Calculated properties

1. NbMn5Ru4 (No. 38), spin-restricted: DFT-r2SCAN atomic volume 12.6 Å^3/atom
2. BiMg2Se3F (No. 7): r2SCAN+rVV10 calculated band gap 1.19 eV
3. AgGa4P3Se2 (No. 119): r2SCAN+rVV10 atomic volume 21.8 Å^3/atom
4. pentlandite-type Co9Se8: DFT-r2SCAN ρ 6.82 g/cm³, energy relative to competing phases 88 meV atom⁻¹, cohesion energy 3.89 eV/atom, DOS at EF 0.53 per eV per atom
5. AgFeF5 (C2/c): r2SCAN+U K0 35 GPa
6. Ba2Tc3O8(10-1) surface (No. 65): DFT-r2SCAN (remark: may be polar) γ_surf 1.18 J m⁻²
7. Mg2MnRuN4 (No. 119): DFT-r2SCAN atomic volume 9.6 Å^3/atom
8. Cu5FeRh6O13 (No. 187): r2SCAN+U elastic modulus (E) 134 GPa
9. BeH(BH4) (No. 24): DFT-r2SCAN atomic volume 8.7 Å^3/atom
10. Cr2MnGe (Fm-3m), no spin: DFT-r2SCAN formation energy per atom 0.42 eV/atom
11. Cu2Cr3TeS4 (P6/mmm): DFT-r2SCAN atomic volume 23.9 Å^3/atom
12. HoVO4 (P4/nbm): DFT-r2SCAN (remark: 4f moments left out) magnetic moment per atom 0.00 Bohr magnetons per atom
13. Mn3Co2(0001) surface (No. 166): DFT-r2SCAN γ_surf 2.34 J m⁻²
14. MnSc2HfSe6 (No. 146): r2SCAN+rVV10 atomic volume 23.9 Å^3/atom
15. GaGe14As(100) surface (No. 216): DFT-r2SCAN γ_surf 0.98 J m⁻²
16. Hf3Ni8Zn5(111) surface (No. 221), spin-restricted: DFT-PBEsol γ_surf 2.14 J m⁻²
17. ScGa2CrSe6 (No. 156): r2SCAN+rVV10 (remark: the magnetic order is undecided) magnetic moment per atom 0.30 Bohr magnetons per atom
18. BaY2Te4 (P2/m), no spin: DFT-r2SCAN atomic volume 39.6 Å^3/atom [lab value: BaY2Te4 (Pnma): volume = 34.95 Å³/atom (diffraction)]
19. Cu3Ni2Re2O12 (No. 201): r2SCAN+U calculated smallest direct gap 1.69 eV
20. Ga2RuO5 (No. 7): DFT-r2SCAN atomic volume 10.0 Å^3/atom
21. SbSe2 (No. 12), spin-restricted: r2SCAN+rVV10 ρ 5.46 g/cm³, cohesion energy 2.97 eV/atom
22. Cu2MoO5 (No. 14): r2SCAN+U formation energy per atom -1.35 eV/atom
23. GaCrGeS5 (P-1): r2SCAN+rVV10 magnetic moment per atom 0.00 Bohr magnetons per atom
24. BiNbO4 (No. 13): r2SCAN+rVV10 atomic volume 13.1 Å^3/atom [lab value: BiNbO4 (P-1): volume = 13.55 Å³/atom (diffraction)]